First-principles data

- NbS2ICl in #2: r2SCAN+rVV10 magnetization M 0.00 μB per atom
- ThCu3 in Cmcm: r²SCAN shear modulus 33 GPa, Young's modulus (Y) 91 GPa
- Ba2TiS4 in #14, non-spin-polarized: r2SCAN+rVV10 E_form -2.13 eV/atom
- Ag2MgGeSe4 in I-4, (001) surface: r2SCAN+rVV10 (remark: may be polar) specific surface energy 0.60 J m⁻²
- ZB InP: r2SCAN+rVV10 mean atomic volume 25.5 Å^3/atom; vs experiment: volume 25.41 Å³/atom (diffraction)
- spinel Ni2GeO4: r2SCAN+U volumetric mass density 6.03 g/cm3, ΔE vs. competing phases -49 meV per atom
- LiZnP in #216, (110) facet: r²SCAN specific surface energy 0.67 J m⁻²
- Ba3Ge5 in Cmcm, (111) surface: RPBE non-dissociative CO2 adsorption energy with the RPBE functional -1.24 eV